Calculated properties

- W2Mo2S7Te (space group P3m1), +2.25% biaxial strain in the (0001) plane, other dimensions held: GFN1-xTB (tight binding) (remark: doubtful: the gap is so narrow that the bands may be crossed or inverted) computed minimum direct band gap 0.456 eV
- CrHI (space group P6_3/mmc, No. 194): PBE density of states N(E) averaged over approximately EF ± 0.2 eV 0.262 states/eV per atom, spin polarization P close to the Fermi level 100 %, largest atomic spin magnetic moment 3.414 Bohr magnetons
- NbSSe, sheet, +2% in-plane biaxial strain: PW91 (remark: doubtful) WF 5.96 eV
- lanthanum aluminium oxide (space group I4/mcm, No. 140): r2SCAN electron effective mass m* 0.56 m0
- KNaTa2S6 (space group P4/mmm, No. 123), at 2 GPa: PBEsol lattice parameter a 4.762 angstrom, c-axis length 9.520 angstrom, crystal density 4.742 g/cm^3, average distance from each atom to its closest neighbor 2.574 angstrom, minimum first-shell distance around Ta 2.372 angstrom, maximum first-shell bond length around tantalum 2.387 angstrom
- Sn2S3Se (space group Cm, No. 8), ε_biax = +1.5% in the (100) plane: GW (G₀W₀@PBE) computed band gap 1.41 eV
- Ti2MoW3Al10 (space group P4mm): PBE (remark: doubtful: it includes the strain energy of another functional's geometry) heat of formation -0.16 eV/atom
- PtNiGeSi (space group P2_1, No. 4), uniaxially strained by -2.25% along [100]: PBE lattice parameter a 4.835 angstrom, length of lattice vector b 4.627 angstrom, c-axis length 5.241 angstrom, crystal density 10.20 g/cm^3, average distance from each atom to its closest neighbor 2.419 angstrom, minimum first-shell distance around Ni 2.408 angstrom
- lead metastannate (space group P4mm, No. 99): LDA crystal density 9.270 g/cm^3, average distance from each atom to its closest neighbor 2.120 angstrom, lattice parameter a 4.042 angstrom, c-axis length 4.099 angstrom, average nearest-neighbor distance at the 5-coordinate Sn site 2.028 angstrom; vs experiment: PbSnO3 (phase not stated): density = 8.1 g/cm³
- ZrTi3Si2Ge2 (space group Pm, No. 6), at 12 GPa: r2SCAN maximum first-shell bond length around silicon 2.764 angstrom, relative volume variation -7.030 %
- bromine(III) fluoride (space group Cmc2_1, No. 36), ε_biax = -0.5% in the (001) plane: r2SCAN+D3(BJ) computed band gap 2.51 eV
- Ni2Ge (space group Pnma), +4.5% shear strain between [010] and [001]: r2SCAN (remark: doubtful: the average over energy may be far from the value at the Fermi level itself, and can even change the other way) density of states N(E) averaged over approximately EF ± 0.4 eV 0.457 states/eV per atom
- Ru2Ge3 (space group I4/mmm, No. 139): r2SCAN computed band gap 0.00 eV; vs experiment: Ru2Ge3 (tetragonal (high-temperature), P-4c2): band gap = 0.34 eV (high-temperature phase, from resistivity, resistivity vs temperature)
- niobium monophosphide (space group P-6m2, No. 187), ε_biax = -1.5% in the (10-10) plane: PBEsol density of states N(E) averaged over approximately EF ± 0.2 eV 0.298 states/eV per atom, Fermi-surface average of vF 3.277 10⁵ m/s, strain energy per atom 8.710 meV per atom, mean in-plane stress σ∥ (positive = tensile) -5.617 GPa
- K2GaBO4 (space group F-43m), at 5 GPa: PET-OMAD-S (machine-learned potential) lowest Γ-point phonon frequency excluding acoustic modes (imaginary reported as negative) -229.6 cm⁻¹
- Au4NBr (space group P-43m): PBEsol lowest Γ-point phonon frequency excluding acoustic modes (imaginary reported as negative) 21.14 cm⁻¹, refractive index difference ne − no 0.000
- Ba2AlNbO6 (space group Fm-3m): LDA (remark: doubtful) hole effective mass (harmonic mean over directions) 1.006 m0
- monoclinic WO3 (space group P21/c), -0.8% biaxial strain in the (001) plane: PBEsol V/N 13.6 Å³/atom; vs experiment: unstrained WO3 (P21/c): volume = 13.24 Å³/atom (diffraction)
- HfW2TiSi4 (space group Pm, No. 6), ε_biax = -0.5% in the (001) plane: PBE density of states N(E) averaged over approximately EF ± 0.2 eV 0.360 states/eV per atom
- GeBi2S2Te2, sheet: HSE06 (remark: doubtful) ionization potential (IP) 5.94 eV
- wurtzite ZnO (space group P63mc), +0.8% uniaxial strain along [1-100]: PBE+U V/N 11.7 Å³/atom; vs experiment: unstrained ZnO (P63mc): volume = 11.90 Å³/atom (298 K, diffraction)
- LiPtCdGa (space group F-43m, No. 216): PET-OMAD-S (machine-learned potential) bulk modulus K 105 GPa
- SrCd2Sb2 (space group P-3m1, No. 164): optB88-vdW density of states N(E) averaged over approximately EF ± 0.2 eV 0.032 states/eV per atom
- PbTi2ZrO6 (space group R32, No. 155): PBE V/N 12.1 Å³/atom
- B2NP (space group R3m, No. 160), ε_biax = +1% in the (0001) plane: LDA strain energy per atom 2.834 meV per atom, mean in-plane stress σ∥ (positive = tensile) 5.182 GPa
- Nb3Au (space group Pm-3n, No. 223), uniaxially strained by -1% along [111]: PET-OMAD-S (machine-learned potential) V/N 17.3 Å³/atom; vs experiment: unstrained Nb3Au (Pm-3n): volume = 17.73 Å³/atom (diffraction)
- FeCl2 (space group C2/m), +1.5% uniaxial strain along [010], other dimensions held: WC (remark: not the ground state) largest atomic spin magnetic moment 3.471 Bohr magnetons; vs experiment: unstrained FeCl2 (CdCl2 type, R-3m): ordered moment = 4.5 μB (for Fe, extrapolated to 0 K)
- Co2NiSi6 (space group P-3m1, No. 164), ε_biax = -0.5% in the (0001) plane: PBEsol lattice parameter a 3.755 angstrom, c-axis length 9.223 angstrom, crystal density 5.088 g/cm^3, average distance from each atom to its closest neighbor 2.282 angstrom, minimum first-shell distance around Si 2.265 angstrom, maximum first-shell bond length around silicon 2.671 angstrom
- Ba2ZrSnO6 (space group Fm-3m, No. 225): rigid-ion Morse (force field) V/N 14.4 Å³/atom
- NbAg (space group P4/nmm, No. 129), ε_biax = +1% in the (001) plane: r2SCAN density of states N(E) averaged over approximately EF ± 0.2 eV 0.714 states/eV per atom, Fermi-surface average of vF 4.252 10⁵ m/s, strain energy per atom 2.360 meV per atom, mean in-plane stress σ∥ (positive = tensile) 2.210 GPa
- Si5C4Ge (space group P3m1, No. 156): rev-vdW-DF2 density of states N(E) averaged over approximately EF ± 0.2 eV 0.196 states/eV per atom
- ZrPtS2Se2, sheet, +1.5% uniaxial strain along a shortest lattice vector: PBEsol (remark: doubtful) CBM depth below vacuum 5.21 eV